First-principles data

compound & symmetry & system & theory & calculated band gap [eV] & measured \\
\hline
(1 0 1) Ti4FeRh surface & P4/mmm & 11.4 Å thin film & r²SCAN+rVV10 & 0.00 & - \\
Sc4Pd2AuIn & R-3m & (11-20) surface, 7.1 Å film & HSE & 0.00 & - \\
ordered SrTe0.75Se1.25 & P1 & - & HSEsol & 0.99 & - \\
LaAg8Te6 & R-3 & (10-11) surface, 12.6 Å film & GGA-PBEsol & 0.00 & - \\
In5GaAs2Sb4 & C2 & - & HISS & 0.38 & - \\
(10-11) MgZn2N2 surface & P-3m1 & 5.1 Å thin film & PBEsol+D3 & 0.34 & - \\
LaGe & Cmcm & (100) surface, 9.1 Å film & HSE & 0.00 & bulk LaGe (Pnma): band gap = 0 eV (a metal, no gap) \\
(1 1 0) W4Rh5Zn surface & P4/mmm & 5.8 Å thin film & r²SCAN & 0.00 & - \\
CrPd2O6 & C2/m & two-dimensional (2D) nanosheet, number of layers: 3 & N12 & 0.00 & - \\
In2CrTeO8 & Cmmm & - & HSE & 2.04 & - \\
(1 1 0) LaYInGa surface & P4mm & 5.2 Å thin film & HSE & 0.00 & - \\
K2PtSb2 & Cmcm & - & LDA & 0.22 & - \\
IrPdSi2 & P21/m & (010) surface, 3.5 Å film & HSE & 0.00 & - \\
(0 1 0) UReB4 surface & Cmmm & 13.9 Å thin film & HSE & 0.00 & - \\
(0 1 0) Ba2ZnSn surface & P21/m & 14.4 Å thin film & HISS & 0.17 & - \\
SrSnO3 & R-3c & - & LDA & 1.83 & SrSnO3 (perovskite, Pnma): optical gap = 4.06 eV \\